Computed values

[an optimally tuned hybrid with spin-orbit coupling] Ga₂SiTe (No. 122): calculated VBM–CBM gap = 1.2 eV
[r2SCAN+rVV10] Ge₅Te₆ (No. 166): calculated VBM–CBM gap = 0.0 eV
[r2SCAN+U] Ti₂MnSr₃O₉ (No. 164): calculated VBM–CBM gap = 2.2 eV
[DFT (r2SCAN)] C15 CaPd2 (Fd-3m): calculated VBM–CBM gap = 0.0 eV
[DFT (r2SCAN)] Pb2Zr3S8 (C2/m): calculated VBM–CBM gap = 1.3 eV
[DFT (r2SCAN)] CdAg₂SiTeS₃ (No. 8): calculated VBM–CBM gap = 0.9 eV
[r2SCAN+rVV10] Ag₈Cd₄Ge₃NbTe₁₂Se₄ (No. 8): calculated VBM–CBM gap = 0.0 eV
[DFT (r2SCAN)] bixbyite Mn₂O₃ (No. 206): calculated VBM–CBM gap = 0.0 eV [experiment: Mn2O3 (Ia-3): band gap 1.4 eV (film, optical absorptance)]
[hybrid DFT (HSE06)] Ba2BiNbO6 (R-3): calculated VBM–CBM gap = 3.2 eV [experiment: Ba2BiNbO6 (double perovskite, R-3): band gap 2.8 eV (film, 300 K, UV-vis-NIR absorption)]
[hybrid DFT (HSE06)] IrNaSe₂ (No. 166): calculated VBM–CBM gap = 1.8 eV
[hybrid DFT (HSE06)] SrTa₂O₁₁P₂ (No. 166): calculated VBM–CBM gap = 4.2 eV
[hybrid DFT (HSE06)] Pa₃RhSr₈F₄₄ (No. 1): calculated VBM–CBM gap = 1.1 eV